Simulation summary

two-layer pseudowollastonite (monocalcium silicate) (#15), Ta_Ca (site 2 of 2), 1 in 6 by r2SCANh → calculated widest gap near the Fermi level 4.558 eV, calculated gap between filled and empty levels 1.261 eV, net spin moment of the cell 3 μB, largest spin moment on one atom 1.959 μB
Ba3In2P4 (C2/c), Si substituting for In, 1 in 8 by HSE06 → calculated widest gap near the Fermi level 1.744 eV, calculated gap between filled and empty levels 0.000 eV
Ge8SSe7 (#8) by r2SCAN → calculated widest gap near the Fermi level 1.064 eV, calculated gap between filled and empty levels 1.064 eV
Li2NiO3 (#12) by HSE06 → calculated widest gap near the Fermi level 2.977 eV, calculated gap between filled and empty levels 2.977 eV
Mn3B2O6 (#58), As_O (site 2 of 2), 1 in 24 by r2SCAN (remark: not the ground state; doubtful: the cell isn't fully relaxed) → calculated widest gap near the Fermi level 1.147 eV, calculated gap between filled and empty levels 0.365 eV
ThTa2O7 (P-1) by PBEsol (remark: doubtful: it relaxed to a cell whose proportions differ from the given one's by over 8%) → calculated widest gap near the Fermi level 2.685 eV, calculated gap between filled and empty levels 2.685 eV
rutile germanium oxide by HISS → calculated widest gap near the Fermi level 5.407 eV, calculated gap between filled and empty levels 5.407 eV; vs measured: band gap = 4.68 eV (rutile, 10 K, optical absorption)
CaBiBS4 (#2) by HSE06+D3(BJ) → calculated widest gap near the Fermi level 2.566 eV, calculated gap between filled and empty levels 2.566 eV
Tl2CdMnF6 (#225) by vdW-DF-cx → calculated widest gap near the Fermi level 0.918 eV, calculated gap between filled and empty levels 0.918 eV
YScTi2O7 (#5), N_O (site 3 of 4), 7.14% N by HSE06 → calculated widest gap near the Fermi level 2.131 eV, calculated gap between filled and empty levels 2.111 eV, net spin moment of the cell 1 μB, largest spin moment on one atom 0.566 μB
Ba2ThAg2Se5 (#12) by rev-vdW-DF2 → calculated widest gap near the Fermi level 1.064 eV, calculated gap between filled and empty levels 1.064 eV
TiS2 (I41/amd), Bi substituting for Ti, 1 in 8 by HSE06 → calculated widest gap near the Fermi level 0.213 eV, calculated gap between filled and empty levels 0.000 eV; vs measured: undoped TiS2 (1T, P-3m1): band gap = 0.17 eV